Y2PtSi, (001) thin film, ca. 7 Å thick, in the ordered crystal's own setting, outermost Y sites occupied by Lu
functional: TM
mean density of states in a window of roughly ±0.2 eV centred on E_F: 0.410 states/eV per atom

Zr2AgAl2(100) (P4/mbm), 13.2 Å thick film
functional: PBEsol
mean density of states in a window of roughly ±0.2 eV centred on E_F: 0.677 states/eV per atom

CsTlTe(11-20) (P3m1), 9.9 Å thick film
functional: r2SCAN+SOC
surface energy per unit area: 0.2 J/m2

BaSrCdPBi(100) (Cmc2_1), 9.2 Å thick film
functional: vdW-DF-cx
conduction band minimum below the vacuum level: 2.6 eV

Ti2MnTe6, As substituting for Te (next to 2 Mn and 1 Ti) in a sheet, 1 in 18
functional: r2SCAN
remark: doubtful
spin polarization near the Fermi level: 32.92 %
M_tot per cell: 9.537 Bohr magnetons

BaFeO6I (P312)
functional: HSE06
remark: not the ground state
mean atomic volume: 15 Å3/atom

K2CdGeSe4(100) (I-4), 7.5 Å thick film
functional: PBEsol
surface energy per unit area: 0.2 J/m2

Ba3Ge4 (Immm), (010) surface, 10.0 Å film
functional: HSE06
work function: 3.0 eV

Zr2TiGaC (Cmcm)
functional: HSE06
computed E_g: 0.0 eV

SrPtAl2(11-20) (R-3m), 10.8 Å thick film
functional: PBEsol
work function: 3.8 eV

CsMnBiCl6 (P312), neutral interstitial Cl (Cl(i)), simulation box of 27 atoms
functional: DD-r2SCANH
computed ε(lowest unoccupied) − ε(highest occupied): 3.224 eV
M_tot per cell: 14 Bohr magnetons
max. atomic spin moment m_s: 4.660 Bohr magnetons

Ta4VMoC4 (P-1), W replacing Ta (W(Ta)) (site 2 of 2), site fraction 1/12
functional: r2SCAN
remark: doubtful: the cells may differ in a second way, such as a distortion that only some of them made, so their differences needn't come from the stated change
average of the 3 shortest interatomic distances from the doping site: 2.109 angstrom

ScIn2N3(010) (Immm), 4.6 Å thick film
functional: r2SCAN
conduction band minimum below the vacuum level: 3.3 eV

RhPt2Sn4 (C2/m)
functional: r2SCAN
c-axis lattice parameter: 9.737 angstrom
crystal density: 10.99 g/cc
average distance from each atom to its closest neighbor: 2.690 angstrom
mean interatomic distance between tin and its 6 nearest neighbouring atoms: 2.821 angstrom

Co2FeIn (Immm)
functional: MACE-MPA-0 (machine-learned potential)
G_Hill: 66.82 GPa
Young's modulus (Voigt–Reuss–Hill average): 177.3 GPa
stiffness matrix element C11: 212.2 GPa
stiffness matrix element C12: 149.2 GPa
stiffness matrix element C44: 110.0 GPa
Voigt-Reuss-Hill Poisson ratio ν_VRH: 0.326

MnFe4Pt4Ni (P4mm), Au replacing Pt (Au(Pt)) (site 3 of 4), dopant: Au, 25%
functional: HSE06
remark: not the ground state
mean density of states in a window of roughly ±0.4 eV centred on E_F: 0.346 states/eV per atom
spin polarization near the Fermi level: -41.32 %
M_tot per cell: 19.48 Bohr magnetons
max. atomic spin moment m_s: 4.234 Bohr magnetons

Ni2Ge3O8(100) (C2/m), 9.4 Å thick film
functional: r2SCAN
conduction band minimum below the vacuum level: 3.7 eV

γ-CuMoO4 (P-1), Ag substituting for Cu (site 2 of 3), 1 in 6
functional: PBEsol
remark: doubtful
ΔE_sub: 1.5 eV

Y4Rh3Pt (P4/mmm)
functional: r2SCAN+SOC
mean density of states in a window of roughly ±0.4 eV centred on E_F: 0.468 states/eV per atom

α-Y2Si2O7, neutral O vacancy (V(O)) (site 4 of 14), simulation box of 44 atoms
functional: HSE06
computed largest eigenvalue gap in the neighborhood of the Fermi level: 3.999 eV
computed ε(lowest unoccupied) − ε(highest occupied): 3.999 eV

GeS2(010) (Fdd2), 20.7 Å thick film
functional: HISS
computed E_g: 3.3 eV
expt.: bulk GeS2 (amorphous): optical gap 3.07 eV

Zr5P2Se4 (C2/m), Hf replacing Zr (Hf(Zr)) (site 1 of 3), site fraction 1/15
functional: HSE06+D3(BJ)
ΔE_sub: 0.5 eV

BaPt (P6_3/mmc)
functional: SCAN
mean atomic volume: 30 Å3/atom
expt.: volume 30.01 Å³/atom (293 K, diffraction)

AuInSn (P4_2/mmc), Mg replacing Sn (Mg(Sn)), site fraction 1/8
functional: r2SCAN
remark: doubtful
ΔE_sub: -1.0 eV

V3Mo8(100) (C2/m), 14.1 Å thick film
functional: PBEsol
work function: 4.4 eV

GaAl3P3Sb (P3m1)
functional: HISS
computed largest eigenvalue gap in the neighborhood of the Fermi level: 0.901 eV
computed ε(lowest unoccupied) − ε(highest occupied): 0.901 eV

InTaO4 (C2/m)
functional: HSE06
computed E_g: 5.2 eV

Sc4TiO4Se4 (C2/m)
functional: AM05
remark: doubtful: the gap is so narrow that the bands may be crossed or inverted
computed direct gap E_g,dir: 0.115 eV

Zr4CN3 (P4/mmm), (110) surface, 4.6 Å film
functional: HSE06
computed E_g: 0.0 eV

BaMn2Ge2(100) (I4/mmm), 8.1 Å thick film
functional: PBEsol
net magnetization: 0.9 Bohr magnetons per atom

Sc5In2GaN8 (Cm), neutral N vacancy (V(N)) (site 6 of 8), simulation box of 32 atoms
functional: HSE06
computed largest eigenvalue gap in the neighborhood of the Fermi level: 1.409 eV
computed ε(lowest unoccupied) − ε(highest occupied): 0.000 eV

YRhGa (Pnma), neutral Ga vacancy (V(Ga)), simulation box of 24 atoms
functional: SG4
mean density of states in a window of roughly ±0.4 eV centred on E_F: 0.615 states/eV per atom